{"formula": "Rb2LiBiF6", "sg": "Fm-3m", "xc": "r2SCAN shifted to the HSE06 gap", "n(0)": 1.59, "optical dielectric constant": 2.51, "refractive index at a wavelength of 589 nm": 1.60, "νd": 48, "direct-transition absorption onset at α = 1 × 10⁴ cm⁻¹ [eV]": 6.74, "theoretical absorption edge offset above Eg [eV]": 0.34}
{"formula": "Tl2VBr5", "sg": "Cmcm", "xc": "r2SCAN+U+rVV10", "maximum sphere-projected spin moment [Bohr magnetons]": 1.86, "energy by which the best altermagnetic configuration is favored over the best non-altermagnetic one [meV per magnetic atom]": -1.3}
{"formula": "ZnC4N4H2S6", "sg": "Pbcn", "xc": "r2SCAN with spin–orbit coupling", "r2SCAN gap with SOC [eV]": 2.57}
{"formula": "Ca4Au", "sg": "Fdd2", "xc": "r²SCAN", "worst-axis resistivity scaling figure of merit ρ0 × λ [×10⁻¹⁶ Ω m²]": 27.7}
{"formula": "La8Co3Ag2", "sg": "P2/m", "xc": "r²SCAN", "number of electrons in occupied 4d states per Ag atom": 9.7, "centre of gravity of the occupied Ag 4d states with respect to the Fermi energy [eV]": -5.21}
{"formula": "CuC3N2H4Cl3", "sg": "P-1", "xc": "r2SCAN+rVV10 shifted to the HSE06 gap", "n(0)": 1.87, "optical dielectric constant": 3.49, "refractive index at a wavelength of 589 nm": 1.95, "birefringence in the long-wavelength limit": 0.415, "birefringence value (Δn) at λ = 589 nm": 0.517, "νd": 9.2}
{"formula": "Zr5Si2As", "sg": "I4/mcm", "xc": "r²SCAN", "absorptive part of the interband relative permittivity at 3 eV": 14, "absorptive part of the interband relative permittivity at 5 eV": 12}
{"formula": "K2PbTh2Te6", "sg": "C2/m", "xc": "r2SCAN+rVV10", "potassium electric field gradient (Vzz) [×10²¹ V/m²]": -0.60, "K-site field-gradient asymmetry parameter": 0.47, "abs(CQ) for K [MHz]": 0.872, "position of the highest-frequency peak in the potassium NQR spectrum [MHz]": 0.452, "lead electric field gradient (Vzz) [×10²¹ V/m²]": -5.12, "Pb-site field-gradient asymmetry parameter": 0.39}
{"formula": "Ti2PS", "sg": "R3m", "xc": "r²SCAN", "mean atoms-in-molecules (AIM) basin volume for Ti [Å^3]": 10.0, "mean atoms-in-molecules (AIM) basin volume for P [Å^3]": 20.5, "mean atoms-in-molecules (AIM) basin volume for S [Å^3]": 21.2}
{"formula": "CsMnNpS3", "sg": "P21/m", "xc": "r2SCAN+rVV10", "Mn spin moment magnitude (with SOC) [Bohr magnetons]": 3.90, "Np spin moment magnitude (with SOC) [Bohr magnetons]": 3.39}
{"formula": "La2Ni3PtAs4", "sg": "P-4m2", "xc": "r²SCAN", "ρ_calc [g/cc]": 8.90}
{"formula": "Cu2O", "sg": "Pn-3m", "measured": "band gap = 2.17 eV (cuprite)", "xc": "r2SCAN with spin–orbit coupling", "r2SCAN gap with SOC [eV]": 0.71}